{"compound": "L12 TaCo3", "space_group": "No. 221", "method": "PET-OMAD-S (machine-learned potential)", "remark": "without LO-TO splitting", "top zone-centre optical mode [cm^-1]": 262}
{"compound": "TaSbS2", "space_group": "P-6m2", "method": "DFT-PBEsol", "remark": "without LO-TO splitting", "top zone-centre optical mode [cm^-1]": 387}
{"compound": "AlBNAs", "space_group": "No. 160", "method": "PBEsol+D3", "remark": "without LO-TO splitting", "top zone-centre optical mode [cm^-1]": 877}
{"compound": "L11 PtCu", "space_group": "No. 166", "system": "+1% (0001) biaxial strain", "method": "MEAM (force field)", "remark": "without LO-TO splitting", "top zone-centre optical mode [cm^-1]": 173}
{"compound": "cubic boron nitride", "system": "at 8 gigapascals", "method": "DFT-PBEsol", "remark": "without LO-TO splitting", "top zone-centre optical mode [cm^-1]": 1074, "expt.": "BN (zinc blende (cubic), F-43m) at ambient pressure: highest zone-centre phonon = 1056 cm⁻¹ (Raman scattering)"}
{"compound": "rhombohedral aluminum carbide", "system": "-2.4% (0001) biaxial strain", "method": "DFT-PBEsol", "remark": "without LO-TO splitting", "top zone-centre optical mode [cm^-1]": 853, "expt.": "unstrained Al4C3 (R-3m): highest zone-centre phonon = 864.4 cm⁻¹ (powder, Raman)"}
{"compound": "cubic rubidium sulfide", "method": "DFT-PBE", "remark": "without LO-TO splitting", "top zone-centre optical mode [cm^-1]": 134}
{"compound": "TiNbCN", "space_group": "No. 109", "method": "PET-OMat-S (machine-learned potential)", "remark": "without LO-TO splitting", "top zone-centre optical mode [cm^-1]": 637}
{"compound": "L12 Ni3Ge", "system": "at 4 gigapascals", "method": "DFT-r2SCAN", "remark": "without LO-TO splitting", "top zone-centre optical mode [cm^-1]": 309}
{"compound": "AlB2-type HfB2", "space_group": "P6/mmm", "method": "DFT-PBEsol", "remark": "without LO-TO splitting", "top zone-centre optical mode [cm^-1]": 825}
{"compound": "B2 cobalt aluminide", "space_group": "No. 221", "system": "at 12 gigapascals", "method": "DFT (LDA)", "remark": "without LO-TO splitting", "top zone-centre optical mode [cm^-1]": 380}
{"compound": "CaGeN2", "space_group": "No. 166", "method": "DFT-PBEsol", "remark": "without LO-TO splitting", "top zone-centre optical mode [cm^-1]": 957}
{"compound": "delafossite CuAlO2", "space_group": "R-3m", "system": "at 4 GPa", "method": "DFT-PBEsol", "remark": "without LO-TO splitting", "top zone-centre optical mode [cm^-1]": 772, "expt.": "CuAlO2 (delafossite 3R, R-3m) at ambient pressure: highest zone-centre phonon = 773 cm⁻¹ (powder, 300 K, Raman spectroscopy)"}
{"compound": "Ni2ZrSi2", "space_group": "No. 139", "method": "PET-OMAD-S (machine-learned potential)", "remark": "without LO-TO splitting", "top zone-centre optical mode [cm^-1]": 494}
{"compound": "CaF2-type cobalt disilicide", "method": "DFT (LDA)", "remark": "without LO-TO splitting", "top zone-centre optical mode [cm^-1]": 348}
{"compound": "YGa2", "space_group": "No. 191", "method": "DFT (LDA)", "remark": "without LO-TO splitting", "top zone-centre optical mode [cm^-1]": 282}